Computed values

Formula	Symmetry	System	Method	Remark	Result	measured
Cu2Al9	P21/c	under +6.75% shear between [010] and [100]	EAM (force field)	-	strain-induced change in total energy 3.752 meV atom⁻¹; τ_shear 1.181 GPa	-
GeAs2Te4	R-3m	R-3m order with 20% unlike pairs	vdW-DF2	doubtful: it includes the strain energy of another functional's geometry	energy per atom referenced to the R-3m-ordered phase with 40% unlike pairs -13.78 meV atom⁻¹	-
γ-TiAl	P4/mmm	+3% shear strain between [110] and [001]	HSE	-	computed energy gap 0.00 eV	unstrained TiAl (phase not stated): band gap 0 eV (metallic, no gap)
Cs2PbHgCl6	Fm-3m	-2.4% uniaxial deformation along [111]	TASK	-	computed energy gap 2.14 eV	-
Pu2Co	P-62m	(0001) plane strained biaxially by +3.6%	GGA-PBEsol	-	average volume per atom 19.3 Å^3/atom	-
NiTaNb2W4	C2/m	-	PET-OMat-S (machine-learned potential)	-	bulk elastic modulus 232 GPa	-
MnCoF6	R-3	-	HSE	doubtful	hole conductivity effective mass (directional harmonic mean) 3.859 m_0	-
Sc4CAs2	I4/mmm	-	PET-OMat-S (machine-learned potential)	-	bulk elastic modulus 90 GPa	-
PbMn2Cl6	P-31m	+1% uniaxial deformation along [0001]	r²SCAN	-	highest spin moment of any atom 4.527 μB; strain-induced change in total energy 0.175 meV atom⁻¹; uniaxial stress (tension positive) 0.254 GPa	-
AgCu2ZrSe4	I-42m	-	r²SCAN	-	average volume per atom 24.0 Å^3/atom	-
Ni7Mg	Fm-3m	+1% biaxial strain in the (001) plane, other dimensions held	WC	-	DOS near EF (about ±0.2 eV) 1.254 states/eV per atom; spin polarization near the Fermi level -66.11 %; highest spin moment of any atom 0.529 μB	-
fergusonite YTaO4	C2/c	-	DFT-LDA	doubtful: it includes the strain energy of another functional's geometry	total energy with respect to the P21 structure -54.23 meV atom⁻¹	-
Pt2SnGeSe2	P21	(001) plane strained biaxially by -3%	GGA-PBEsol	-	average volume per atom 18.6 Å^3/atom	-
Sr2SnS3	C2/m	-	HSE	-	average volume per atom 26.8 Å^3/atom	-
Co6HfTiNbSi6	Fmm2	-	r2SCAN+rVV10	-	DOS near EF (about ±0.4 eV) 0.496 states/eV per atom	-
C12H32N2Se9	C2	-	DFT-LDA	-	effective mass of electrons 4.39 m_0	-
Co2Cu4AgTi	Pmm2	-	MACE-MPA-0 (machine-learned potential)	-	average volume per atom 13.0 Å^3/atom	-
AgCa2GaS4	Pmn21	-	PET-MAD-S 1.6 (machine-learned potential)	-	bulk elastic modulus 31 GPa	-
La4Cu4O4SSe3	P4mm	+1.6% uniaxial deformation along [110]	GW (G0W0@HSE06)	-	computed direct band gap 2.760 eV	-
ordered Al0.75Ga0.25O	C2	(001) plane strained biaxially by +1%	r²SCAN	-	average volume per atom 13.0 Å^3/atom	-
CCl3F3Si	C2/m	at 2 GPa	r2SCAN+D4	-	average volume per atom 18.0 Å^3/atom	CCl3F3Si (C2/m) at ambient pressure: volume 21.24 Å³/atom (diffraction)
Ga2TaPO8	Cmmm	at 6 GPa	mBEEF	-	average volume per atom 9.5 Å^3/atom	-
double perovskite Sr2FeMoO6	I4/m	-	PBEsol+DMFT	-	largest lasting magnetic moment of any d shell in the paramagnetic regime 4.695 μB; max. instantaneous d moment 4.726 μB	-
SrNi2P2	I4/mmm	(110) plane strained biaxially by +1.2%	GGA-PBEsol	-	computed energy gap 0.00 eV	unstrained SrNi2P2 (Immm): band gap 0 eV (a metal, no gap)